Calculated properties

Within mBEEF, wurtzite manganese sulfide (under 1.5 GPa) (remark: not the ground state) is found to have a maximum local spin moment of 4.488 Bohr magnetons. As measured, MnS (wurtzite, P63mc) at ambient pressure has an ordered moment of 5 μB (for Mn).
ZnNaK2F6 (I4/m) was studied in r2SCAN (remark: doubtful), where its C33 equals 90.26 GPa, its C44 equals 19.14 GPa, its ν_VRH equals 0.302, its vL (polycrystal) equals 4.935 km s⁻¹, its polycrystalline transverse sound velocity equals 2.629 km s⁻¹ and its θD^el equals 362.3 K.
Nb2Ta2CN3 (Cm) ([100] axis strained uniaxially by -1%) was studied in r2SCAN, where its DOS near EF (about ±0.2 eV) equals 0.313 states/eV per atom, its elastic strain energy equals 1.870 meV per atom and its stress along the uniaxial loading direction (positive for tension) equals -5.460 GPa.
Within HSE06, In2Ru2LaB (P4/mmm) is found to have a DOS near EF (about ±0.2 eV) of 0.249 states/eV per atom.
Ta2Se (P4/nmm) ((001) in-plane biaxial strain of -3%) was studied in r2SCAN+D3(BJ), where its volume per atom equals 18 Å³/atom. In the lab, unstrained Ta2Se (P4/nmm) shows a volume of 18.67 Å³/atom (diffraction).
Within PBEsol, RbIF6 (R-3m) is found to have a median energy of optical transitions of 7.803 eV.
Ca3Sr2BaO6 (C2) was studied in r2SCAN+rVV10, where its volume per atom equals 19 Å³/atom.
C26H18Se2 (P-1) was studied in r2SCAN, where its theoretical bandgap equals 2.1 eV.
Within LMBJ, WSr3S6 (C2/m) is found to have an electron effective mass m* of 0.72 m_e.
Within HSE06+D3, C8H8N18O8 (P-1) (+2% biaxial strain in the (001) plane) is found to have a volume per atom of 11 Å³/atom. Experimentally, unstrained C8H8N18O8 (P-1) has a volume of 10.31 Å³/atom (85 K, diffraction).
Ag5Ni4 (I4/mmm) was studied in mTASK, where its theoretical bandgap equals 0.0 eV.
V2FeTeS5 (Cm) was studied in rVV10, where its magnetic moment equals 0.2 μB/atom.
ordered Mg0.4Zn0.6S (Imm2) was studied in r2SCAN, where its mh* (harmonic average over directions) equals 0.533 m_e.
plutonium(III) oxysulfide (P-3m1) (uniaxial [0001] strain of +2.4%, laterally clamped) was studied in HSE12s, where its maximum local spin moment equals 4.460 Bohr magnetons, its elastic strain energy equals 5.800 meV per atom and its stress along the uniaxial loading direction (positive for tension) equals 4.087 GPa.
Within PBEsol, Pd3Cu3V2 (Fmmm) (remark: without LO-TO splitting) is found to have a highest optical phonon frequency at Γ of 262 cm^-1.
Within MS1, gallium antimonide (Pa-3) ((111) in-plane biaxial strain of -0.8%) is found to have a DOS near EF (about ±0.4 eV) of 0.178 states/eV per atom.